| formula | symmetry | case | method | result | experiment |
|---|---|---|---|---|---|
| rhombohedral BaNbO6ScSr | R3, no. 146 | - | HSE06 | volume 13.5 Å^3/atom | - |
| cubic BaKP | F-43m, no. 216 | - | SOGGA | lowest q = 0 optical phonon frequency ν_opt (minus sign if imaginary) 116.9 cm-1; extraordinary minus ordinary refractive index 0.000 | - |
| trigonal Sb2TeY3 | P-3m1, no. 164 | - | PBEsol | c33 95.36 GPa; c44 57.15 GPa; ν_VRH 0.256; longitudinal sound speed in the polycrystalline material 4.336 km/s; polycrystalline transverse sound velocity 2.484 km/s; θD from elastic constants 268.9 K | - |
| CaGe2O5 | P-1 | +1% biaxial strain in the (010) plane | PBEsol | volume 11.5 Å^3/atom | unstrained CaGe2O5 (P-1): volume 11.35 Å³/atom (diffraction) |
| Sr2BiAsO2Te3 | Cm | - | r2SCAN | hole effective mass (harmonic mean over directions) 0.248 m0 | - |
| trigonal Mo2TaTe8V | P3m1, no. 156 | - | r²SCAN+rVV10 | spin polarisation of the electronic states near the Fermi level 12.78 %; largest local spin magnetic moment μ_spin 1.245 μ_B | - |
| tetragonal Ba2FeO6Sc | P4/mmm, no. 123 | 120° spin spiral | PBEsol | magnetic moment 0.00 μB/atom | - |
| triclinic HfO16Ti7 | P1, no. 1 | [001] axis strained uniaxially by +2% | GW (G0W0@r²SCAN) | calculated Eg (direct) 3.911 eV | - |